First-principles data

TiZrO4 (Cmmm)
functional: DFT-r2SCAN
theoretical band gap: 2.49 eV
lab value: TiZrO4 (alloy, Pbcn): band gap 3.65 eV (diffuse reflectance at room temperature)

Hf3GeO8 (P-42m), fixed Hf3ZrO8 cell
functional: PBE0
theoretical band gap: 6.44 eV

PbTiN2 (P3m1)
functional: DFT-HSE06
theoretical band gap: 1.02 eV

MgTe (Fm-3m)
functional: GW (G0W0 from LDA)
theoretical band gap: 1.20 eV
lab value: MgTe (zincblende, F-43m): band gap 3.4 eV (direct, low temperature)